First-principles data

DFT-PBEsol run on Ag2GeHg (F-43m, cubic) finished: mean atomic volume = 18.5 Å³/atom
DFT-r2SCAN run on Rb2TeI6 (Fm-3m) finished: mean atomic volume = 45.3 Å³/atom
DFT-PBEsol run on N3VZr2 (Immm, orthorhombic) finished: mean atomic volume = 10.9 Å³/atom
DFT-r2SCAN run on TiMn2 (P63/mmc), -1.2% biaxial strain in the (0001) plane finished: density of states within about 0.4 eV of the Fermi energy = 0.640 states/eV per atom, spin polarisation of the electronic states near the Fermi level = -17.07 %, largest local magnetic moment (spin contribution) = 3.337 μB, strain energy = 2.158 meV/atom, average in-plane stress (tensile positive) = -2.356 GPa
DFT-PBE run on Ge2Sc2S2Te3 (Cm), at 1.5 GPa finished: mean atomic volume = 25.6 Å³/atom
PET-OMat-S (machine-learned potential) run on breithauptite (nickel antimonide), +1.5% equibiaxial strain in (0001) finished: mean atomic volume = 17.7 Å³/atom [experimental value: unstrained NiSb (P63/mmc): volume = 17.28 Å³/atom (diffraction)]
CHGNet 0.3.0 (machine-learned potential) run on A15 vanadium-gallium, +3.38% [110]/[001] shear strain finished: strain energy = 1.394 meV/atom, σ_shear = 1.064 GPa
DFT-HSE06 run on Hg3SSe2 (P-3m1, trigonal) finished: calculated E_g = 0.00 eV
PW91 run on O6RuSr2Zr (P4/mmm, tetragonal) (remark: not the ground state) finished: total magnetic moment per atom = 0.15 μ_B/atom
DFT-r2SCAN run on YInSi2O7 (C2) finished: CBM effective mass = 0.47 m₀
revPBE run on orthorhombic zinc germanium nitride finished: mean atomic volume = 11.9 Å³/atom [experimental value: volume = 11.40 Å³/atom (diffraction)]
DFT-PBE run on MoNbS4, two-dimensional structure finished: work function Φ = 6.03 eV